compound; symmetry; system; observed; method; calculated smallest direct gap [eV]
zinc-blende GaP; -; -; smallest direct gap 2.9 eV (0 K); PBE+D3(BJ); 1.724
InAl2P3; Imm2; -; -; HSE06@PBE; 2.354
rock-salt NaCl; Fm-3m; -; band gap 8.5 eV (NaCl type); WC; 5.039
rock-salt SrTe; -; -; smallest direct gap 3.6 eV (optical spectroscopy); GW (G₀W₀@PBE); 3.503
K3IO; Pm-3m; -; -; r2SCAN; 1.581
antifluorite Li2S; Fm-3m; +3% biaxial strain in the (110) plane, other dimensions held; -; PBEsol; 3.844
NaCl-type BaTe; -; -0.75% uniaxial deformation along [001]; -; PBE0@PBE; 3.255
wurtzite AlN; P63mc; -0.75% uniaxial deformation along [11-20]; unstrained AlN (hexagonal, P63mc): band gap 5.9 eV (293 K); HSE06@PBE; 5.583
3C-SiC; F-43m; -2% uniaxial strain along [110]; unstrained SiC (cubic, F-43m): smallest direct gap 6.0 eV (300 K); PBE0; 6.285
rhombohedral NaN3; -; -; -; GW (G₀W₀@PBEsol); 7.760
MgZnSe2; R-3m; -; -; HSE06@PBE; 1.534
alpha-LiAlO2; -; -; -; PBEsol; 6.469